{"compound": "tetragonal cesium potassium nickel fluoride CsK2NiF5", "space_group": "P4/mbm", "method": "PBE+U", "net magnetization [μB/atom]": 0.22}
{"compound": "cubic LiPd2Zn intermetallic", "space_group": "Fm-3m", "system": "using the LiPd2Sn cell parameters", "method": "PW91", "electronic density of states near the Fermi level (within about 0.2 eV) [states/eV per atom]": 0.206, "Fermi velocity averaged over the Fermi surface [10⁵ m/s]": 9.454}
{"compound": "rhombohedral lanthanum lutetium oxide", "space_group": "R-3c", "method": "r2SCAN", "E_f [eV per atom]": -3.79}
{"compound": "monoclinic Ti2GeO6", "space_group": "C2", "method": "PBE", "bulk modulus K [GPa]": 13}
{"compound": "InBTeF4", "space_group": "F-43m", "system": "on the lattice of InBSeF4", "method": "PBE", "electronic density of states near the Fermi level (within about 0.2 eV) [states/eV per atom]": 0.067}
{"compound": "magnesium scandium sulfide thiospinel", "system": "biaxially strained by +3% in the (001) plane, cell otherwise fixed", "method": "PBEsol", "E_strained − E_unstrained [meV per atom]": 17.52, "average of the two in-plane principal stresses (tension taken as positive) [GPa]": 4.301}
{"compound": "rhombohedral In3Ga2AsSb4", "space_group": "R3m", "system": "biaxially strained by -2.4% in the (0001) plane, cell otherwise fixed", "method": "PBEsol", "electronic density of states near the Fermi level (within about 0.2 eV) [states/eV per atom]": 0.070, "E_strained − E_unstrained [meV per atom]": 13.21, "average of the two in-plane principal stresses (tension taken as positive) [GPa]": -2.932}
{"compound": "orthorhombic TiTaSiGe", "space_group": "Pmmn", "system": "under biaxial strain of +2.4% in the (100) plane", "method": "revPBE", "electronic density of states near the Fermi level (within about 0.2 eV) [states/eV per atom]": 0.457}
{"compound": "trigonal nickel zinc indium antimonide NiZnInSb", "space_group": "P3m1", "method": "PBEsol", "atomic volume [Å^3/atom]": 19.2}
{"compound": "monoclinic lithium zirconium sulfide LiZr2S4", "space_group": "C2/m", "system": "under biaxial strain of -3.6% in the (100) plane", "method": "r2SCAN", "atomic volume [Å^3/atom]": 19.4}
{"compound": "tetragonal indium gallium aluminum phosphide In2GaAlP4", "space_group": "P-42m", "method": "MACE-MPA-0 (machine-learned potential)", "atomic volume [Å^3/atom]": 23.6}
{"compound": "In2AlAsSb2", "space_group": "I-4m2", "method": "optB88-vdW", "C44 [GPa]": 29.71, "ν_VRH": 0.278, "theoretical Vickers hardness (Hv, empirical model) [GPa]": 3.445, "polycrystalline longitudinal elastic wave velocity vl [km/s]": 3.881, "polycrystalline shear wave velocity [km/s]": 2.151, "elastic Debye temperature θD [K]": 224.1}
{"compound": "hexagonal RuAl5Cu intermetallic", "space_group": "P-6m2", "method": "SevenNet-l3i5 (machine-learned potential)", "bulk modulus K [GPa]": 119}
{"compound": "orthorhombic W2GeSi3", "space_group": "Cmmm", "system": "under uniaxial strain of -2% in the [100] direction", "method": "PBEsol", "distance from W to its farthest first-shell neighbor [Å]": 2.670, "average transverse strain [%]": 0.425}
{"compound": "hexagonal stannous selenide", "space_group": "P6_3/mmc", "method": "r2SCAN+rVV10", "electronic density of states near the Fermi level (within about 0.2 eV) [states/eV per atom]": 0.156, "Fermi velocity averaged over the Fermi surface [10⁵ m/s]": 6.047}
{"compound": "columbium", "measured": "bulk modulus = 170.3 GPa (bcc)", "method": "GFN1-xTB (tight binding)", "bulk modulus K [GPa]": 99}
{"compound": "zinc-blende carborundum", "system": "biaxially strained by +2% in the (001) plane, cell otherwise fixed", "measured": "unstrained SiC (3C (zinc blende), F-43m): highest zone-centre phonon = 797.5 cm⁻¹ (292 K, FTIR reflectance)", "method": "PBEsol", "remark": "without LO-TO splitting", "highest phonon wavenumber at q = 0 (without LO–TO splitting) [cm^-1]": 752}
{"compound": "1T-platinum(IV) selenide", "space_group": "P-3m1", "system": "under biaxial strain of +2.4% in the (0001) plane", "method": "optB88-vdW", "remark": "doubtful: it relaxed to a cell whose proportions differ from the given one's by over 8%", "electronic density of states near the Fermi level (within about 0.2 eV) [states/eV per atom]": 0.219, "E_strained − E_unstrained [meV per atom]": 12.35, "average of the two in-plane principal stresses (tension taken as positive) [GPa]": 3.613}
{"compound": "Mo3ReS8", "space_group": "Imm2", "system": "+2.4% uniaxial strain along [100]", "method": "PBE+D3(BJ)", "remark": "doubtful", "electronic density of states near the Fermi level (within about 0.4 eV) [states/eV per atom]": 0.265}
{"compound": "vanadium rhenium sulfide VReS4", "system": "two-dimensional (2D) nanosheet, +4.5% uniaxial strain along the shortest lattice vector", "method": "HSE06", "calculated bandgap [eV]": 1.30}
{"compound": "orthorhombic lithium tantalum niobium oxide Li2TaNbO6", "space_group": "Amm2", "method": "PBE", "calculated bandgap [eV]": 3.45}
{"compound": "orthorhombic zinc copper silicide ZnCuSi2", "space_group": "Pmn2_1", "system": "using the CoCuSi2 cell parameters", "method": "rSCAN", "electronic density of states near the Fermi level (within about 0.2 eV) [states/eV per atom]": 0.309}
{"compound": "rhombohedral tin lead silicide Sn2PbSi", "space_group": "R3m", "method": "MACE-MPA-0 (machine-learned potential)", "atomic volume [Å^3/atom]": 32.8}
{"compound": "beta-brass (CuZn)", "space_group": "Pm-3m", "measured": "band gap = 0 eV (metallic, no gap)", "method": "WC", "calculated bandgap [eV]": 0.00}
{"compound": "orthorhombic gallium aluminum phosphide GaAlP2", "space_group": "Pmm2", "method": "PBE", "remark": "doubtful: it includes the strain energy of another functional's geometry", "relative energy vs. the Pm ordering with 44% heteroatomic pairs [meV per atom]": 0.609}
{"compound": "TiPBr", "system": "two-dimensional (2D) nanosheet", "method": "optB88-vdW", "WF [eV]": 5.52}
{"compound": "germanium(II) selenide", "system": "two-dimensional (2D) nanosheet, +2.4% uniaxial strain along the shortest lattice vector", "method": "PBEsol", "E_vac − E_VBM [eV]": 4.43}
{"compound": "Au3Cd", "space_group": "Pm-3m", "system": "at 12 GPa", "method": "SCAN", "remark": "doubtful", "Fermi velocity averaged over the Fermi surface [10⁵ m/s]": 11.39}
{"compound": "Ti4ZrN5", "space_group": "R-3m", "system": "at 6 GPa", "method": "PBEsol", "lattice parameter along the a axis [Å]": 3.005, "length of lattice vector c [Å]": 36.86, "D_calc [g/cc]": 6.095, "mean nearest-neighbor separation [Å]": 2.111, "⟨dNN⟩ (Ti site, 6-fold coordination) [Å]": 2.102}
{"compound": "Cs2PtBr3F3", "space_group": "Fmm2", "method": "optB88-vdW", "electron effective mass [m_0]": 0.60}
{"compound": "tetragonal WSiC2", "space_group": "P-4m2", "method": "PBEsol", "D_calc [g/cc]": 8.364, "mean nearest-neighbor separation [Å]": 1.940, "lattice parameter along the a axis [Å]": 3.134, "length of lattice vector c [Å]": 4.769, "⟨dNN⟩ (W site, 4-fold coordination) [Å]": 2.032}
{"compound": "zinc-blende AlP", "space_group": "F-43m", "system": "-0.8% biaxial strain in the (111) plane", "method": "PBE", "electron effective mass [m_0]": 0.33}